r2SCAN meta-GGA predicts that the (010) surface of Ba2SiO4 (P21/m) (5.7 Å film) has a theoretical direct gap E_g,dir of 3.748 eV.

N12-SX gives orthorhombic ordered K0.5Na0.5C (Pnma, #62) a theoretical direct gap E_g,dir of 5.666 eV.

HSE06 hybrid DFT gives a (010)-oriented monoclinic Mg2CdSe3 surface (Cc, #9) (12.7-Å-thick slab) a theoretical direct gap E_g,dir of 3.077 eV.

HSEsol+SOC predicts that rhombohedral ordered Ga0.75Al0.25N (R3m, #160) has a theoretical direct gap E_g,dir of 3.391 eV. As measured, Ga0.75Al0.25N (alloy, P63mc) has a band gap of 3.95 eV (film, 106 nm, 300 K, spectroscopic ellipsometry).

HSE06 hybrid DFT predicts that a (10-10)-oriented trigonal Cs2CaCdI6 surface (P-3m1, #164) (7.1-Å-thick slab) has a theoretical direct gap E_g,dir of 3.711 eV.

PBE0@PBE predicts that a 2D sheet of 6H-PbI2 (P3m1, #156) (3 layers thick) has a theoretical direct gap E_g,dir of 3.730 eV. When PbI2 (R-3m) is measured, the band gap is 2.98 eV (film, 1 layer, scanning tunnelling spectroscopy).

HISS gives a (100)-oriented tetragonal Cs2GeCl5Br surface (I4mm, #107) (14.7-Å-thick slab) a theoretical direct gap E_g,dir of 3.825 eV.

mTASK gives the (010) facet of imiterite (Ag2HgS2) (11.8-Å-thick slab) a theoretical direct gap E_g,dir of 1.726 eV.

SCAN+rVV10 gives a (11-20)-oriented trigonal CaRu2O6 surface (P-31m, #162) (10.4-Å-thick slab) a theoretical direct gap E_g,dir of 0.288 eV.

HSE06 hybrid DFT gives a thin film exposing the (11-20) face of SrAlSiH (~8 Å thick) a theoretical direct gap E_g,dir of 1.261 eV.

HSE06 hybrid DFT predicts that Ga2GeO5 (Cmcm) has a theoretical direct gap E_g,dir of 4.786 eV.

HSE06 hybrid DFT predicts that trigonal KBiS2 (P-3m1, #164) has a theoretical direct gap E_g,dir of 2.434 eV. When KBiS2 (alloy, Fm-3m) is measured, the band gap is 1.23 eV (diffuse reflectance).